Calculated properties

[AM05] diamond-cubic Ge (Fd-3m, No. 227): Poisson's ratio (Hill average) = 0.211, longitudinal speed of sound in a polycrystal = 4.968 km/s, transverse speed of sound in a polycrystal = 3.006 km/s, elastic Debye temperature = 346.6 K; vs experimental value: Poisson's ratio = 0.207 (isotropic average of measured elastic constants), longitudinal speed of sound = 5.32 km/s, transverse speed of sound = 3.1 km/s (293 K), Debye temperature = 374 K
[DFT-LDA] bcc Ba: Poisson's ratio (Hill average) = 0.235, longitudinal speed of sound in a polycrystal = 2.150 km/s, transverse speed of sound in a polycrystal = 1.266 km/s, elastic Debye temperature = 110.3 K; vs experimental value: Poisson's ratio = 0.28 (bcc), longitudinal speed of sound = 2.16 km/s, transverse speed of sound = 1160 m/s (W type (bcc)), Debye temperature = 110 K (low temperature)
[DFT (PBE)] rock-salt HfC (Fm-3m): Poisson's ratio (Hill average) = 0.193, longitudinal speed of sound in a polycrystal = 6.308 km/s, transverse speed of sound in a polycrystal = 3.892 km/s, elastic Debye temperature = 553.4 K; vs experimental value: Poisson's ratio = 0.17 (298 K), Debye temperature = 553 K (from elastic constants, per gram-atom basis, average or preferred value)
[r2SCAN meta-GGA] cubic CdS (F-43m, No. 216): Poisson's ratio (Hill average) = 0.373, longitudinal speed of sound in a polycrystal = 4.209 km/s, transverse speed of sound in a polycrystal = 1.897 km/s, elastic Debye temperature = 216.5 K; vs experimental value: CdS (P63mc): Poisson's ratio = 0.38, longitudinal speed of sound = 4.5 km/s (single crystal, 300 K, piezoelectrically active mode); CdS (hexagonal, P63mc): Debye temperature = 215 K; CdS (hexagonal, point group 6mm, P63mc): transverse speed of sound = 1800 m/s, or 1.8 km/s (single crystal, shear mode)